| compound | symmetry | case | functional | remark | result | observed |
|---|---|---|---|---|---|---|
| HfSiC2 | P3m1 | - | DFT (PBE) | without LO-TO splitting | highest-frequency Γ mode without LO–TO splitting 856 cm^-1 | - |
| palmierite-type Ba₃Nb₂O₈ | - | - | DFT (PBE) | - | crystal density 5.173 g/cm³; mean nearest-neighbor separation 2.035 Å; lattice parameter a 6.136 Å; cell length c 21.44 Å; mean Nb-site bond distance (CN = 4) 1.850 Å | a = 6.048, c = 21.289 Å (diffraction) |
| Hf₂TiCrN₄ | P2/m | - | r2SCAN meta-GGA | - | net magnetic moment μ 0.00 Bohr magnetons per atom | - |
| WRu3O8 | P2/m | +1.5% biaxial strain in the (001) plane | r2SCAN meta-GGA | - | lattice parameter a 4.652 Å; lattice constant b 3.100 Å; cell length c 9.003 Å; crystal density 7.865 g/cm³; mean nearest-neighbor separation 1.935 Å; distance from oxygen to the closest atom in its first coordination shell 1.900 Å | - |
| berlinite (AlPO₄) | - | at 10 GPa | DFT (PBEsol) | - | calculated lowest direct bandgap 6.153 eV | - |
| Al₄P₂AsSb | P4̄2m | - | r2SCAN meta-GGA | - | E_f -0.54 eV atom⁻¹ | - |
| WAs | I41md | - | DFT-LDA | - | N(E) within ~0.2 eV of E_F 0.620 states/eV per atom; average v_F 4.136 10⁵ m/s | - |
| θ-Al2O3 | C2/m | at 5 GPa | optB88-vdW | - | calculated band gap 4.92 eV | Al2O3 (θ, C2/m) at ambient pressure: band gap 7.4 eV |
| SnPtS2Se2 | P3m1 | +2.4% uniaxial strain along [1-100], other dimensions held | r²SCAN+D3(BJ) | - | energy difference ΔE with respect to the unstrained lattice 5.741 meV per atom; longitudinal stress in uniaxial tension (+) or compression (−) 3.414 GPa | - |
| ordered Si₀.₆₂₅Ge₀.₃₇₅ | P4̄3m | -1.2% biaxial strain in the (111) plane | DFT (PBE) | - | atomic volume 21.1 Å^3/atom | - |
| CuAl₂ | I4/mmm | - | DFT (PBEsol) | - | elastic stiffness coefficient c13 70.03 GPa; elastic stiffness coefficient c33 165.1 GPa; elastic stiffness coefficient c44 6.39 GPa; Hill-averaged Poisson ratio 0.406 | CuAl2 (I4/mcm): Poisson's ratio 0.34 (4.2 K, ultrasonic pulse-echo) |
| Zn₃S₂Se | P3m1 | - | r2SCAN meta-GGA | - | lattice parameter a 3.875 Å; cell length c 9.500 Å; crystal density 4.559 g/cm³; mean nearest-neighbor separation 2.350 Å | - |
| PbHfO₂S | P4/mmm | at 10 GPa | DFT (PBE) | doubtful | hole effective mass (harmonic mean over directions) 0.282 m₀ | - |
| SrPSe₃ | P2₁/c | - | DFT (PBE) | - | lattice parameter a 7.122 Å; lattice constant b 7.896 Å; cell length c 12.00 Å; crystal density 4.246 g/cm³; mean nearest-neighbor separation 2.409 Å; lattice angle β of the conventional cell 124.5 ° | a = 6.963 Å (single crystal, single-crystal X-ray diffraction, on the paper's own axes) |
| ZrGeO₄ | I4̄m2 | +3% biaxial strain in the (110) plane | SevenNet-0 (machine-learned potential) | - | energy difference ΔE with respect to the unstrained lattice 14.37 meV per atom; ⟨σ_∥⟩ (tension positive) 5.855 GPa | - |
| Y2Ni2In | P4/mbm | - | DFT (PBE) | - | largest atomic spin magnetic moment 0.000 μ_B | - |
| NbPtS2Se2 | P2/m | - | PBE+D3(BJ) | - | density of states at the Fermi energy 0.727 states/eV per atom | - |
| ordered W₀.₂₅Mo₀.₇₅O₂ | P6̄m2 | +1% uniaxial strain along [1-100] | rev-vdW-DF2 | - | calculated band gap 0.44 eV | - |
| CdZnSSe | P3m1 | -3% biaxial strain in the (0001) plane | rSCAN | - | calculated band gap 0.71 eV | Cd0.5Zn0.5S0.5Se0.5 (wurtzite, P63mc): band gap 2.45 eV (film, 300 K, optical transmission) |
| ordered Na₀.₇₅Li₀.₂₅Cl | P4̄3m | - | PBE0@PBE | - | calculated lowest direct bandgap 7.029 eV | - |
| GaScO₃ | R32 | - | PBEsol0 | - | calculated lowest direct bandgap 6.386 eV | - |
| ordered Hg₀.₅Cd₀.₅Se | P6₃mc | - | Stillinger-Weber (force field) | - | Hill shear modulus 24.62 GPa; isotropic Young's modulus in the Voigt–Reuss–Hill (VRH) scheme 63.88 GPa; elastic stiffness coefficient c11 87.34 GPa; elastic stiffness coefficient c12 37.03 GPa; elastic stiffness coefficient c13 33.36 GPa; elastic stiffness coefficient c33 91.07 GPa | - |
| Ta₂Nb₂CN₃ | P3m1 | +1.5% biaxial strain in the (0001) plane | DFT (PBEsol) | - | N(E) within ~0.2 eV of E_F 0.271 states/eV per atom | - |
| Rb₂S | P6₃/mmc | on the lattice of K2S | DFT (PBEsol) | without LO-TO splitting | highest-frequency Γ mode without LO–TO splitting 226 cm^-1 | - |
| Co₃Fe₂Ni | Pmm2 | - | MACE-MPA-0 (machine-learned potential) | - | lowest optical phonon frequency at Γ (imaginary shown as negative) 84.59 cm^-1 | - |
| hcp Ru | - | +0.75% biaxial strain in the (0001) plane | optB86b-vdW | - | lowest optical phonon frequency at Γ (imaginary shown as negative) 191.7 cm^-1 | - |
| ordered Ga₀.₇₅Al₀.₂₅ | P4/mmm | - | DFT (PBEsol) | doubtful | average v_F 12.20 10⁵ m/s | - |
| InGaAlSb₃ | Cm | started as Cm (form 2) | DFT-LDA | - | atomic volume 29.8 Å^3/atom | - |
| ordered InSe₀.₅S₀.₅ | P6̄m2 | - | DFT-LDA | doubtful: the gap is so narrow that the bands may be inverted | hole effective mass (harmonic mean over directions) 0.079 m₀ | - |
| BiO₂ | Fm3̄m | - | DFT (PBE) | - | atomic volume 14.0 Å^3/atom | BiO2 (P21/m): volume 23.80 Å³/atom (298 K, diffraction) |
| NaCl-type BaS | - | - | DFT (PBEsol) | without LO-TO splitting | highest-frequency Γ mode without LO–TO splitting 147 cm^-1 | highest zone-centre phonon 150 cm⁻¹ (infrared reflection TO mode) |
| Pt4TiSi3 | Pm | - | revTPSS | - | N(E) within ~0.2 eV of E_F 0.343 states/eV per atom | - |